DFT results

| formula | space group | system | expt. | method | remark | result |
|---|---|---|---|---|---|---|
| Ga3AlP4 | R3m | - | - | GFN1-xTB (tight binding) | - | volume 22.2 Å^3/atom |
| YFe6Ga6 | Immm | - | - | PBE | - | E_form -0.32 eV/atom |
| HfMoN2 | P-3m1 | - | - | RPBE | - | bulk modulus K 268 GPa |
| Zr3Si3P8 | P-6 | under an applied pressure of 5 GPa | - | PBEsol | - | volume 17.6 Å^3/atom |
| LiNb2O5 | Cmmm | +2.25% uniaxial strain along [010], other dimensions held | - | r2SCAN | - | mean distance to the closest neighbouring atom 2.078 Å; min. Li–1NN distance 2.788 Å; maximum distance from Li to its first-shell neighbors 2.869 Å |
| K2NiF4-type Sr2SnO4 | I4/mmm | under biaxial strain of +2.4% in the (100) plane | - | SevenNet-0 (machine-learned potential) | - | elastic strain energy 13.32 meV atom⁻¹; mean in-plane normal stress in the tension-positive convention 5.559 GPa |
| InGaO3 | Cm | +0.8% uniaxial strain along [001] | unstrained InGaO3 (P63/mmc): volume = 11.42 Å³/atom (diffraction) | CHGNet 0.3.0 (machine-learned potential) | - | volume 12.6 Å^3/atom |
| hcp Ru | P63/mmc | - | - | GFN1-xTB (tight binding) | without LO-TO splitting | highest-frequency Γ mode without LO–TO splitting 200 cm⁻¹ |
| MgS3 | P-421m | - | - | PBEsol | - | E_form -0.51 eV/atom |
| La2Ni2I | P-6m2 | - | - | LAK | doubtful: it includes the strain energy of another functional's geometry | E_form -0.72 eV/atom |
| rhombohedral BiFeO3 | R3c | -4.5% biaxial strain in the (0001) plane, other dimensions held | BiFeO3 (perovskite): saturation moment per atom = 0.01 μB (in a saturating field, 5 K, weak ferromagnetism of canted antiferromagnet, epitaxial film, SQUID magnetometry) | RPBE | not the ground state | net spin moment 0.62 Bohr magnetons per atom |
| Ba2TiPbO6 | Fm-3m | - | - | PBEsol | - | calculated smallest valence-to-conduction band gap at the same k-point 1.672 eV |
| TaBGe2 | P3m1 | - | - | r2SCAN | - | a-axis length 3.781 Å; unit-cell edge length c 5.533 Å; ρ 8.172 g/cc; mean distance to the closest neighbouring atom 2.270 Å |
| orthorhombic tridymite (SiO2) | C2221 | +0.8% uniaxial strain along [100] | unstrained SiO2 (rutile (stishovite), P42/mnm): highest zone-centre phonon = 967 cm⁻¹ (Raman scattering) | SevenNet-l3i5+D3(BJ) (machine-learned potential) | without LO-TO splitting | highest-frequency Γ mode without LO–TO splitting 1218 cm⁻¹ |
| Ba2TiNbO6 | P4/mmm | - | - | PBE | - | volume 13.6 Å^3/atom |
| Zn5Ga | P-6m2 | under uniaxial strain of -4.5% in the [1-100] direction, other dimensions fixed | - | WC | doubtful: the k-mesh, or the interpolation on it, may be too coarse | electronic DOS in a window of about ±0.2 eV centered on the Fermi energy 0.235 states/eV per atom |
| AuMn | Pm-3m | - | - | BLYP | not the ground state | net spin moment 2.08 Bohr magnetons per atom |
| SbVSe2Te2 | P2/m | - | - | r2SCAN | - | net spin moment 0.00 Bohr magnetons per atom |
| HfTiB2 | P21/m | under biaxial strain of +1% in the (001) plane | - | LDA | - | volume 11.5 Å^3/atom |
| CuMnO2 | P-1 | -1.2% biaxial strain in the (100) plane | - | vdW-DF-cx | doubtful | hole effective mass (harmonic mean over directions) 2.111 m_0 |
| TiSiO4 | F222 | - | - | PBEsol | - | G_Hill 23.26 GPa; Young's modulus E in the Hill approximation 63.71 GPa; Hill-averaged Poisson ratio 0.369; longitudinal sound velocity v_l (polycrystalline) 6.952 km s⁻¹; S-wave velocity of the polycrystalline material 3.164 km s⁻¹ |
| KNaTa2O6 | P4/mmm | under biaxial strain of +1.2% in the (110) plane | - | PBE | - | a-axis length 4.012 Å; unit-cell edge length c 8.102 Å; ρ 6.621 g/cc; mean distance to the closest neighbouring atom 2.170 Å; min. O–1NN distance 2.005 Å; maximum distance from O to its first-shell neighbors 2.047 Å |
| Pb2SnTiS6 | Amm2 | - | - | PBEsol | - | ρ 4.762 g/cc; mean distance to the closest neighbouring atom 2.411 Å; a-axis length 8.134 Å; unit-cell edge length b 7.279 Å; unit-cell edge length c 9.110 Å; mean Sn-site bond distance (CN = 6) 2.809 Å |
| Hf2Ta3WC6 | Cm | - | - | PBEsol | - | electronic DOS in a window of about ±0.4 eV centered on the Fermi energy 0.316 states/eV per atom |